PBE gives TaMoPt₄Si₆ [Pm] a unit cell dimension a of 5.532 Å, a lattice constant b of 3.554 Å, a length of lattice vector c of 9.291 Å, a D_calc of 11.14 g cm⁻³, a mean nearest-neighbour distance of 2.462 Å and a cell angle beta (conventional cell) of 90.14 deg. PBE gives Ba2TiCrO6 [P4/mmm] a mean atomic volume of 13 Å³ per atom. HSE06@PBE gives a two-dimensional crystal of Cd₂ZnCl₆ a calculated Eg^dir of 5.309 eV. PBEsol gives Ni₂CuSn [R3m] a D(E) averaged from about 0.2 eV below to about 0.2 eV above EF of 0.488 states/eV per atom. PET-MAD-S 1.6 (machine-learned potential) predicts that La₄O₃S₃ [P2/m] (under an applied pressure of 6 GPa) has a mean atomic volume of 20 Å³ per atom. PBEsol predicts that a sheet of HfZrS2Se2 has an IP of 5.8 eV. PBEsol predicts that HfVCSi [R3m] (at 5 GPa) has a mean atomic volume of 13 Å³ per atom. LDA gives OsSi [Pm-3m] (remark: without LO-TO splitting) a highest optical phonon frequency at Γ of 246 cm⁻¹. HSEsol predicts that HfSn₂GeO₈ [Cm] has a calculated Eg^dir of 3.869 eV. PBEsol predicts that HfC [P6₃/mmc] (relaxed from the NiAs structure type) has a D(E) averaged from about 0.2 eV below to about 0.2 eV above EF of 0.230 states/eV per atom, an average Fermi velocity of 4.817 10⁵ m/s, a GH of 140.5 GPa, a Hill-averaged Young's modulus of 349.6 GPa, a total energy with respect to the NaCl-type structure of 559.3 meV per atom and a ν_VRH of 0.244. In the lab, HfC (Fm-3m) shows a shear modulus of 193 GPa (polycrystal, 298 K, C/Hf 0.967, adjusted to zero porosity) and a Young's modulus of 461 GPa (room-temperature experiment of Brown et al. 1966). In the lab, HfC (rock salt, Fm-3m) shows a Poisson's ratio of 0.17. rSCAN predicts that Mg₂TlGa [F4̄3m] has a D(E) averaged from about 0.2 eV below to about 0.2 eV above EF of 0.379 states/eV per atom. optB88-vdW gives SnSi₂O₆ [C222] a mean atomic volume of 16 Å³ per atom. r²SCAN+D3(BJ) gives ordered W₀.₅Mo₀.₅SSe [P3m1] a unit cell dimension a of 3.233 Å, a length of lattice vector c of 12.67 Å, a D_calc of 7.262 g cm⁻³ and a mean nearest-neighbour distance of 2.447 Å. SevenNet-l3i5 (machine-learned potential) predicts that Sn₂Ge₅Se₇ [C2/m] has a lowest zone-centre optic mode frequency (negative when imaginary) of -73.31 cm⁻¹. PBE predicts that LiOH [R3m] has a calculated Eg^dir of 4.630 eV. PBE predicts that antiperovskite Cr₃PtN (biaxial ε∥ = +2.4%, (111) plane) has a mean atomic volume of 12 Å³ per atom.